Calculations on ordered RuGe0.25Si0.75 [R3] with MACE-MPA-0 (machine-learned potential) yield an average volume per atom of 13.6 Å³ per atom. With PET-OMAD-S (machine-learned potential), we obtain for BaGa2As2 [P2_1/c] (-3% biaxial strain parallel to (010)) an average volume per atom of 24.3 Å³ per atom. In the lab, unstrained BaGa2As2 (P21/c) shows a volume of 25.62 Å³/atom (200 K, diffraction). Calculations on an ultrathin sheet of WTe2 with HSE06@PBE (remark: doubtful: the step to a band edge, which was taken from another method's bands, may not hold here) yield a theoretical Eg (direct) of 1.793 eV. Calculations on CoPt3Al6 [P3m1] with DFT-PBEsol yield a lattice constant a of 4.139 Å, a c-axis lattice parameter of 10.27 Å, a calculated density of 8.785 g/cm³ and a mean nearest-neighbour (NN) spacing of 2.483 Å. Calculations on ordered Sc0.5In0.5N [P4/mmm] with DFT-PBE yield a bulk modulus B of 177 GPa. Calculations on ordered Mg0.25Hg0.75O [Pm] with DFT-r2SCAN yield an average volume per atom of 16.1 Å³ per atom. Calculations on GeY2S4 [I-4m2] (+1.5% strain applied along the [001] axis) with HSE06@PBE yield a theoretical Eg (direct) of 1.996 eV. With DFT-PBEsol, we obtain for YSc2InN4 [R-3m] (+2% biaxial strain in the (10-10) plane) a lattice constant a of 3.268 Å, a c-axis lattice parameter of 32.34 Å, a calculated density of 5.734 g/cm³, a mean nearest-neighbour (NN) spacing of 2.276 Å, a shortest Y–neighbor distance in the first coordination shell of 2.378 Å and a first-shell Y bond distance (max.) of 2.401 Å. With DFT-PBEsol, we obtain for Na2Hf3Cl8 [R3m] (+4.5% biaxial strain parallel to (11-20)) a strain energy per atom of 16.17 meV/atom and a half-trace of the in-plane stress tensor (compression negative) of 2.569 GPa. With MACE-MPA-0 (machine-learned potential), we obtain for Ni8CN [Fm-3m] an average volume per atom of 10.2 Å³ per atom. With DFT-PBE, we obtain for YPd2Sb2 [P4/nmm] an average volume per atom of 22.6 Å³ per atom. With DFT (LDA), we obtain for A15 V3Ge (constrained to the V3Si lattice) an electronic density of states near the Fermi level (within about 0.2 eV) of 1.536 states/eV per atom and a largest local magnetic moment (spin contribution) of 0.001 μB. Calculations on Zn6SeSTe4 [C222] with DFT-PBE yield a direction-averaged hole mass mh (harmonic mean) of 0.195 mₑ. Calculations on CoFe [R-3m] with EAM (force field) yield an average volume per atom of 11.3 Å³ per atom. In experiments on CoFe (Pm-3m), the volume is 11.66 Å³/atom (diffraction). With DFT-PBE, we obtain for Ba3Ti2SnO9 [Amm2] (+0.8% uniaxial strain along [001]) a strain energy per atom of 0.368 meV/atom and a uniaxial stress (tension positive) of 1.405 GPa. Calculations on normal spinel MnGa2O4 with revPBE yield a theoretical Eg (direct) of 1.089 eV.